First-principles data

1. M'-type YTaO4: r²SCAN volume per atom 12.3 A^3/atom [experiment: volume = 12.22 Å³/atom (diffraction)]
2. sodium scandium ruthenium oxide NaScRu2O6 [I-42m]: GGA-PBEsol crystal density 5.590 g/cm³, average nearest-neighbour interatomic distance 2.002 Å, length of lattice vector a 5.424 Å, lattice constant c 7.392 Å, mean distance d_avg of the 20 nearest atoms from the Na site 2.946 Å
3. As2 B3 Sb1 [Cc]: PBE0@PBE theoretical Eg 2.19 eV
4. Mg2 O6 Si1 Ti1 [Cm]: GGA-PBEsol Debye temperature from elastic constants 642.5 K
5. lithium nickel oxide LiNiO2 [Imma]: GGA-PBEsol theoretical Eg 0.00 eV [experiment: LiNiO2 (R-3m): band gap = 0.4 eV (powder)]
6. GdN [Fm-3m], at 4 GPa: GGA-PBEsol length of lattice vector a 4.886 Å, crystal density 9.755 g/cm³, average nearest-neighbour interatomic distance 2.443 Å, shortest Gd–neighbor distance in the first coordination shell 2.443 Å, d_max from Gd to its first coordination shell 2.443 Å, change in cell volume -2.354 % [experiment: GdN (NaCl type, Fm-3m) at ambient pressure: a = 4.99 Å; GdN (cubic, Fm-3m) at ambient pressure: density = 9.1 g/cm³ (298 K)]
7. Ge1 Ni1 Pd1 Si1 [Pmc21], -1% biaxial strain in the (001) plane: GGA-PBE length of lattice vector a 3.414 Å, b-axis lattice constant 6.004 Å, lattice constant c 5.578 Å, crystal density 7.723 g/cm³, average nearest-neighbour interatomic distance 2.370 Å, shortest Ni–neighbor distance in the first coordination shell 2.351 Å
8. Mo1 O6 Te1 [P4/mmm]: GGA-PBEsol volume per atom 13.6 A^3/atom
9. C1 In2 S1 [P3m1]: GGA-PBEsol (remark: without LO-TO splitting) maximum zone-center phonon frequency (no LO-TO splitting) 530 cm-1
10. Ag2 Br1 F1 [P4/nmm]: PET-MAD-S 1.6 (machine-learned potential) volume per atom 20.0 A^3/atom
11. chalcopyrite BeSiN2, +1.6% uniaxial strain along [001], other dimensions held: mBJ effective mass of electrons 0.42 m_0
12. S1 Se1 Zr1 [P3m1], on the lattice of SnSSe: PBE+D3(BJ) (remark: doubtful) static relative permittivity 42.2
13. cesium lutetium sulfide CsLuS2 [P63/mmc], -1.5% biaxial strain in the (0001) plane: GGA-PBEsol volume per atom 26.1 A^3/atom
14. intermetallic FePdNi2 [R3m], -3% uniaxial strain along [0001], other dimensions held: r²SCAN net magnetization 1.19 μ_B/atom
15. cubic perovskite KCdF3, at 12 GPa: LDA effective mass of electrons 0.45 m_0
16. CuInS2, sheet: PBEsol+D3(BJ) electron affinity 4.20 eV